First-principles data

La₃PtAg (space group C2/m, No. 12) | r²SCAN | E_form: -0.6 eV atom⁻¹
Ca₂CuGe₃ (space group Pmm2, No. 25) | r²SCAN | minimum copper–germanium bond distance d_min: 2.31 angstrom | distance between nearest germanium atoms: 2.44 angstrom | minimum calcium–germanium bond distance d_min: 3.13 angstrom | minimum calcium–copper bond distance d_min: 3.15 angstrom
La₂Rh₃PtSn₄ (space group P4̄m2, No. 115) | r²SCAN | average QTAIM charge of La: 1.62 e | average QTAIM charge of Rh: -1.04 e | average QTAIM charge of Pt: -1.16 e | average QTAIM charge of Sn: 0.26 e
C₉H₁₅N₃O (space group P1̄, No. 2) | r2SCAN+rVV10 | C44: 10.1 GPa | C55: 4.8 GPa | C66: 5.1 GPa | C14: 2.5 GPa | C15: 1.9 GPa | C16: -2.1 GPa
W₂MoTe₆ (space group P3m1, No. 156) | r2SCAN shifted to the HSE06 gap + spin-orbit coupling | ordinary-ray index of refraction at a wavelength of 589 nm: 4.72 | refractive index for 589 nm light polarised parallel to the c-axis: 3.71
Cs₂CePmS₄ (space group P2/m, No. 10) | r2SCAN+rVV10 | minimum promethium–sulfur bond distance d_min: 2.84 angstrom | minimum cerium–sulfur bond distance d_min: 2.87 angstrom | minimum cesium–sulfur bond distance d_min: 3.48 angstrom
In₂HfF₆ (space group P3̄m1, No. 164) | r2SCAN+rVV10 | mean Bader atomic volume of indium: 26.6 Å3 | mean Bader atomic volume of hafnium: 9.7 Å3 | mean Bader atomic volume of fluorine: 15.5 Å3
EuBS₃O₁₂ (space group C2/c, No. 15) | r²SCAN | principal component of the electric field gradient at the boron site: 0.44 ×10²¹ V/m² | boron electric field gradient (EFG) asymmetry parameter: 0.58 | B NQCC (absolute value): 0.429 MHz | highest zero-field quadrupole resonance frequency of the B nuclei: 0.226 MHz
Na₂Ag₃Zn (space group R3̄m, No. 166) | r²SCAN | intensity reflection coefficient at 450 nm: 83 % | intensity reflection coefficient at 550 nm: 84 % | intensity reflection coefficient at 633 nm: 84 % | intensity reflection coefficient at 650 nm: 84 %
Li₂CdSb (space group Fm3̄m, No. 225) | r²SCAN | plasma energy: 6.40 eV | RMS Fermi velocity: 11.6 ×10⁵ m/s | product of resistivity and mean free path: 14.1 ×10⁻¹⁶ Ω m²
HfTi₂NiIr₂Al₃ (space group Amm2, No. 38) | r²SCAN | density of states at the Fermi level with spin-orbit coupling: 0.17 per eV per atom | cohesion energy calculated with SO coupling: 5.68 eV atom⁻¹
Ca₂Au₅Ge₂ (space group P4/mmm, No. 123) | r²SCAN | imaginary part of the dielectric constant due to interband transitions at 3 eV: 8.9 | imaginary part of the dielectric constant due to interband transitions at 5 eV: 5.1
BiO(NO3) (space group Pcca) | r2SCAN+rVV10 | shear modulus: 32.8 GPa | Young's modulus E: 84.3 GPa | Poisson's ratio ν: 0.29 | density: 6.50 g/cm³ | incompressibility K: 61.4 GPa | universal anisotropy index A^U: 0.62 [measured: BiO(NO3) (phase not stated): density = 4.93 g/cm³ (298 K)]
C₁₄H₂₈MnN₂O₁₂S₂ (space group P1̄, No. 2) | r2SCAN+rVV10 | E_VBM − E_VBM(opposite spin): 1.27 eV | E_CBM(opposite spin) − E_CBM: 0.00 eV
La₅CoAg (space group C2/c, No. 15) | r²SCAN | number of electrons in occupied 5d states per La atom: 2.4 | band center ε_5d − EF of occupied La states: -1.26 eV | number of electrons in occupied 4f states per La atom: 0.2 | band center ε_4f − EF of occupied La states: -1.19 eV | number of electrons in occupied 3d states per Co atom: 7.9 | band center ε_3d − EF of occupied Co states: -1.92 eV
IrVI₆ (space group P3̄1m, No. 162) | HSE06 | calculated minimum direct energy gap: 1.76 eV | calculated band-gap energy (incl. SOC): 1.64 eV
Cs2Mg2Po3 (space group C2/m) | r2SCAN+rVV10 | average QTAIM charge of Cs: 0.76 e | average QTAIM charge of Mg: 1.57 e | average QTAIM charge of Po: -1.55 e
KGdMnS₃ (space group Cmcm, No. 63) | HSE06 | calculated band-gap energy: 3.0 eV
mullite-type PrMn₂O₅ | r2SCAN+U | c-axis hole effective mass: 4.9 m₀ | effective hole mass parallel to a: 5.2 m₀
ZrTiO₄ (space group Cmmm, No. 65) | HSE06 | calculated band-gap energy: 3.7 eV [measured: ZrTiO4 (alloy, Pbcn): band gap = 3.65 eV (diffuse reflectance at room temperature)]
Nb₃Co₅B₂ (space group P4/mbm, No. 127) | r²SCAN (remark: metallic, and in good metals electrons carry most of the heat) | Pugh's ratio B/G: 2.36 | longitudinal sound velocity: 6.65 km/s | transverse wave speed cT: 3.46 km/s | average acoustic velocity: 3.88 km/s | θ_Debye: 510 K | κ_min: 1.5 W/mK
Sc₂CrH₆ (space group Fm3̄m, No. 225) | r²SCAN | ΔE(VB1–VB2): 0.00 eV
AcZrRuO₆ (space group P312, No. 149) | r²SCAN | spacing between the uppermost valence band and the next one of like spin: 0.01 eV
La₂Ni₄Al₅ (space group Fmmm, No. 69) | r²SCAN | wavelength of the reflectance dip: 670 nm | reflectance at the local minimum of the reflection spectrum: 49 %